Formula & Symmetry & Case & Theory & Remark & Calculated bandgap [eV] & measured \\
\hline
wurtzite ZnTe & P63mc & (10-10) surface, 3.7 Å film & HSE06@PBE & - & 3.06 & ZnTe (P63mc): band gap = 2.3 eV (nanostructure, micro-photoluminescence of single nanowires at room temperature) \\
β-GaAlO3 & - & (001) slab, 5.6 Å thin film & DFT-PBE & - & 2.14 & GaAlO3 (alloy, R-3c): band gap = 6.45 eV (film, XPS energy-loss onset) \\
SnSi2 & I41/amd & (101) slab, d_slab = 4.0 Å, hydrogen termination & PBE0 & - & 2.64 & - \\
Fe & Fm-3m & - & WC & doubtful & 0.00 & Fe (phase not stated): band gap = 0 eV (a metal, no gap) \\